When Cs2NiF6 (No. 225) is calculated with r2SCAN, the volume is 19.6 A^3/atom.

When CsInI4 (I41) is calculated with PBE, the volume is 83.9 A^3/atom. As measured, CsInI4 (P21/c) has a volume of 47.41 Å³/atom (diffraction).

We ran HSE06 on Sr2GdTaO6 (P21/c) and found that its calculated Eg is 5.29 eV.

When MnFeAsO6 (P42nm) is calculated with r2SCAN+U, the formation energy is -1.62 eV/atom.